First-principles data

Calculations on AlB$_5$N$_6$ (space group P$\bar{6}$m2) with PBE+D3(BJ) yield a cell volume per atom of 10.2 A^3/atom. With MACE-MPA-0 (machine-learned potential), we obtain for Hf$_3$Ni$_2$Si$_3$ (space group Cmcm) (under biaxial strain of +2% in the (001) plane) a cell volume per atom of 15.7 A^3/atom. In experiments on unstrained Hf3Ni2Si3 (Cmcm), the volume is 15.35 Å³/atom (diffraction). With PET-OMat-S (machine-learned potential), we obtain for Sr$_2$VSnS$_6$ (space group P$\bar{3}$m1) (under 6 GPa pressure) a cell volume per atom of 20.8 A^3/atom. Calculations on La$_2$Pd$_4$Ga$_3$Al$_3$ (space group P6/mmm) (under biaxial strain of -1% in the (10$\bar{1}$0) plane) with PET-OMat-S (machine-learned potential) yield a cell volume per atom of 18.6 A^3/atom. Calculations on B2 CuZr with DFT-LDA yield a cell volume per atom of 16.2 A^3/atom. With PET-OMAD-S+D3(BJ) (machine-learned potential), we obtain for W4Se5Te3 (space group Cm) a cell volume per atom of 20.4 A^3/atom. Calculations on S (space group P3121) (+0.75% biaxial strain in the (0001) plane) with revPBE+D3 yield a cell volume per atom of 25.9 A^3/atom. Experimentally, unstrained S (Fddd) has a volume of 25.76 Å³/atom (298 K, diffraction). Calculations on Al2AsBi (space group P3m1) with DFT (PBE) yield a cell volume per atom of 28.1 A^3/atom. Calculations on K4CdAsP (space group R3m) with optB86b-vdW yield a cell volume per atom of 36.6 A^3/atom. With SevenNet-0 (machine-learned potential), we obtain for Nb$_2$CGa MAX phase a cell volume per atom of 14.8 A^3/atom. Calculations on TiSiO$_4$ (space group Pmn2$_1$) with MACE-MPA-0 (machine-learned potential) yield a cell volume per atom of 9.3 A^3/atom. Calculations on zinc-blende AlP (under biaxial strain of +0.8% in the (001) plane) with PBE+D3(BJ) yield a cell volume per atom of 20.4 A^3/atom. With MACE-MPA-0 (machine-learned potential), we obtain for FeNiS$_4$ (space group P2/m) (-0.5% [100] uniaxial strain) a cell volume per atom of 14.0 A^3/atom. Calculations on Be4ReGa (space group F-43m) with DFT (PBE) yield a cell volume per atom of 10.0 A^3/atom. With PET-OMat-S (machine-learned potential), we obtain for Cu$_4$In$_3$Sn (space group Pmm2) (+1% [100] uniaxial strain) a cell volume per atom of 18.3 A^3/atom. Calculations on Ge$_9$Si (space group R3m) with DFT (PBEsol) yield a cell volume per atom of 22.5 A^3/atom. With r2SCAN meta-GGA, we obtain for HfTa$_4$W$_2$C$_7$ (space group R3m) (under biaxial strain of -0.75% in the (0001) plane) a cell volume per atom of 11.0 A^3/atom. With PET-OMat-S (machine-learned potential), we obtain for BaAl$_2$HfO$_6$ (space group P4/mmm) (under 1.5 GPa pressure) a cell volume per atom of 10.6 A^3/atom. With PET-OMat-S (machine-learned potential), we obtain for zircon-type LuVO$_4$ (+3% [001] uniaxial strain) a cell volume per atom of 13.2 A^3/atom. In the lab, unstrained LuVO4 (I41/amd) shows a volume of 12.80 Å³/atom (298 K, diffraction). Calculations on BC2N (space group P2221) (+2% uniaxial strain along [001]) with DFT (PBEsol) yield a cell volume per atom of 5.9 A^3/atom. With EAM (force field), we obtain for PtFe$_4$ (space group I4/mmm) a cell volume per atom of 11.7 A^3/atom. With PBE+D3(BJ), we obtain for 1T-HfS2 (space group P-3m1) a cell volume per atom of 21.5 A^3/atom. Calculations on CdAl$_2$HfO$_6$ (space group P$\bar{3}$m1) (under biaxial strain of +3% in the (0001) plane) with PET-MAD-S 1.6 (machine-learned potential) yield a cell volume per atom of 11.6 A^3/atom. Calculations on Pt$_2$Ir$_2$GeSi$_3$ (space group Pm) with MACE-MPA-0 (machine-learned potential) yield a cell volume per atom of 15.2 A^3/atom.